formula & symmetry & case & functional & remark & result & expt. \\
\hline
L12 NiPt₃ & No. 221 & - & AM05 & - & DOS within ~0.2 eV of E_F 1.586 states/eV per atom; spin polarisation of the electronic states near the Fermi level -43.49 %; Voigt–Reuss–Hill shear modulus 103.2 GPa; E_VRH 274.9 GPa; c11 373.3 GPa; c12 223.5 GPa & - \\
tetragonal TiMoRu₂ & No. 123 & +3% uniaxial strain along [001] & DFT-PBE & - & mean transverse strain ε_trans -1.061 % & - \\
hexagonal InAlO₃ & No. 194 & - & HSE06@PBE & - & calculated direct band gap 4.067 eV & - \\
tetragonal Mn₃Co₆Ga₂Si & No. 139 & +0.5% biaxial strain in the (001) plane & DFT-PBEsol & - & net magnetization 1.09 μB/atom & - \\
orthorhombic ordered Sn₀.₅Ge₀.₅O₂ & No. 31 & +2% biaxial strain in the (010) plane & HSE06@PBE & - & calculated electronic band gap 2.01 eV & - \\
orthorhombic Rb₂Pd₃Se₄ & No. 70 & - & DFT-PBEsol & - & longest center-to-vertex distance in the Rb coordination polyhedron 4.207 Å & - \\
orthorhombic ordered Sn₀.₇Si₀.₃ & No. 44 & - & DFT-PBEsol & - & longest center-to-vertex distance in the Sn coordination polyhedron 3.196 Å & - \\
V4Co7Ge6 & Im-3m & - & DFT (LDA) & - & cell volume per atom 11.9 Å³ per atom & - \\
monoclinic CoNiGeSi & No. 4 & - & DFT (LDA) & - & DOS within ~0.2 eV of E_F 0.474 states/eV per atom & - \\
monoclinic ordered Al₀.₅Ga₁.₅O₃ & No. 8 & +2% biaxial strain in the (010) plane, other dimensions held & TPSS & - & effective mass of electrons 0.26 m0 & - \\
orthorhombic NbMnP & No. 62 & - & DFT-PBEsol & - & net magnetization 0.34 μB/atom & - \\
trigonal ordered Mg₀.₂₅Zn₀.₇₅S₀.₇₅Te₀.₂₅ & No. 156 & +3% uniaxial strain along [11-20] & MACE-MPA-0 (machine-learned potential) & - & cell volume per atom 23.4 Å³ per atom & - \\
tetragonal ordered KIn₀.₅Ga₀.₅Se₂ & No. 121 & - & mBJ & - & hole effective mass (harmonic mean over directions) 0.959 m0 & - \\
MoS3 & P21/m & - & rVV10 & - & avg. 1NN shell distance (S site) 2.291 Å & - \\
monoclinic Co₃Pd₂Ni₃ & No. 6 & +1% biaxial strain in the (001) plane & DFT-PBE & - & longest center-to-vertex distance in the Ni coordination polyhedron 2.720 Å; relative change in the (001) interplanar spacing -0.753 % & - \\
LuFe6Ge6 & P6/mmm & - & DFT-PBE & - & net magnetization 0.00 μB/atom & - \\
rhombohedral CoAg & No. 166 & at 6 GPa & DFT-PBE & - & (V − V_0)/V_0 -4.195 % & - \\
tetragonal ordered Ba₀.₅Ca₀.₅RuO₃ & No. 121 & - & DFT-PBE & doubtful: it includes the strain energy of another functional's geometry & formation energy -1.68 eV atom⁻¹ & - \\
trigonal HfTaS₃Se & No. 156 & - & PBE+D3(BJ) & - & cell volume per atom 20.6 Å³ per atom & - \\
Co5Ni2Cu & P3m1 & on the lattice of Co5Ag2Cu & DFT-PBE & - & DOS within ~0.2 eV of E_F 1.071 states/eV per atom; spin polarisation of the electronic states near the Fermi level -68.36 %; maximum site-projected spin moment 1.799 μ_B & - \\
fcc aluminum & - & - & DFT-PBE & - & cell volume per atom 16.4 Å³ per atom & volume = 16.41 Å³/atom (diffraction) \\
3C-silicon carbide & - & - & MS2 & doubtful: it includes the strain energy of another functional's geometry & formation energy -0.28 eV atom⁻¹ & formation enthalpy = -65.3 kJ/mol (cubic, beta, 298.15 K) \\
tetragonal SbSe₃ & No. 123 & +5.4% shear strain between [001] and [100] & DFT-PBEsol & without LO-TO splitting & ω_max(Γ) 119 1/cm & - \\
trigonal ordered MgS₀.₅Te₀.₅ & No. 156 & -1% biaxial strain in the (11-20) plane & PBE0@PBE & - & calculated electronic band gap 3.03 eV & - \\
CoPtPdNi & Cmmm & - & DFT-PBE & - & calculated density 12.94 g/cm3; ⟨d_NN⟩ 2.567 Å; lattice constant a 7.505 Å; lattice parameter b 10.67 Å; c lattice constant 2.686 Å; ⟨d_NN⟩ (Co site, 12-fold coordination) 2.648 Å & - \\
cubic LiPd₃ & No. 221 & on the lattice of LiAu3 & DFT-r2SCAN & - & DOS within ~0.2 eV of E_F 1.061 states/eV per atom; Fermi-surface average of v_F 3.017 10⁵ m/s & - \\
hexagonal GaTaC₂ & No. 186 & - & PET-OMat-S+D3(BJ) (machine-learned potential) & - & formation energy 0.32 eV atom⁻¹ & - \\
β-titanium & - & - & DFT-PBEsol & - & cell volume per atom 16.6 Å³ per atom & volume = 17.68 Å³/atom (298 K, diffraction) \\
rhombohedral In₅BN₆ & No. 146 & - & WC & doubtful: it includes the strain energy of another functional's geometry & formation energy -0.18 eV atom⁻¹ & - \\
orthorhombic TaNiSi₄ & No. 22 & - & DFT (LDA) & - & calculated electronic band gap 0.00 eV & - \\
Pt3Fe2Ni5 & P4/mmm & on the lattice of Mn3Fe2Ni5 & WC & - & calculated electronic band gap 0.00 eV & - \\
monoclinic Zr₃CN₂ & No. 12 & C2/m order with 44% unlike pairs & DFT (LDA) & doubtful: it includes the strain energy of another functional's geometry & formation energy -1.79 eV atom⁻¹ & - \\